First-principles data

In the lab, unstrained Na3PS4 (P-421c) shows a band gap of 4.05 eV (powder, UV-vis diffuse reflectance). When cubic Na3PS4 [I-43m] (+1.5% [111] uniaxial strain) is calculated with optB88-vdW, the calculated energy band gap is 2.04 eV. When tetragonal Rb2PbCdF6 [P4/mmm] is calculated with DFT-PBEsol, the hole eff. mass (directional harmonic avg.) is 0.425 m0. We ran DFT-PBE on monoclinic Mg5Zn2O7 [C2/m] ((100) biaxial strain, ε = +3%) and found that its a-axis length is 12.96 Å, its b lattice parameter is 3.114 Å, its lattice constant c is 7.627 Å, its crystallographic density Dx is 4.242 g/cm^3, its average nearest-neighbor distance is 2.111 Å and its shortest O nearest-neighbour distance is 2.091 Å. We ran GLLB-SC on trigonal TiZrS4 [P3m1] (+1.5% [11-20] uniaxial strain) and found that its hole eff. mass (directional harmonic avg.) is 0.671 m0. When rhombohedral NaAgClBr [R3m] is calculated with WC, the calculated lowest direct band-gap energy E_dir is 2.172 eV. We ran DFT-PBEsol on cubic Sr2TiFeO6 [Fm-3m] (-1.5% [110] uniaxial strain) (remark: doubtful) and found that its net spin moment is 0.20 μB per atom. We ran EAM (force field) on orthorhombic TaWMo [Fmm2] (-3% [100] uniaxial strain) and found that its energy relative to the unstrained structure is 12.83 meV atom⁻¹ and its uniaxial tensile stress (negative in compression) is -8.293 GPa. Experimentally, Mg0.5Zn0.5O (alloy) has a band gap of 4.5 eV (film). We ran HSE06@PBE on MgZnO2 [R-3m] (-1.2% biaxial strain in the (0001) plane) and found that its calculated energy band gap is 4.56 eV. When HfTa3N4 [P-6m2] is calculated with DFT-PBEsol, the crystallographic density Dx is 15.16 g/cm^3, the average nearest-neighbor distance is 2.194 Å, the a-axis length is 2.979 Å, the lattice constant c is 11.08 Å and the average of the 6 shortest interatomic distances from the Ta site is 2.198 Å. We ran optB86b-vdW on Sn2C3Si3 [P3m1] (remark: doubtful: it includes the strain energy of another functional's geometry) and found that its heat of formation is 1.15 eV per atom. We ran PBE+D3(BJ) on trigonal WMo3S3Se5 [P3m1] (remark: doubtful: the gap is so narrow that the bands may be inverted) and found that its average electron effective mass is 0.71 m0. When triclinic ZrW3O8 [P1] is calculated with DFT-PBEsol, the heat of formation is -2.13 eV per atom. When hexagonal LiAg3 [P63/mmc] ((0001) biaxial strain, ε = +2%) is calculated with PET-OMat-S (machine-learned potential), the volume is 17.5 Å^3/atom. When tetragonal SiC3 [P-4m2] is calculated with DFT-PBEsol, the heat of formation is 0.42 eV per atom. When NaYIr5Au5 [Cmm2] is calculated with DFT-PBEsol, the density of states within about 0.4 eV of the Fermi energy is 0.704 states/eV per atom. When trigonal Zn2SSe [P3m1] (-3.6% biaxial strain parallel to (0001), zero out-of-plane strain) is calculated with DFT-PBEsol, the average electron effective mass is 0.15 m0.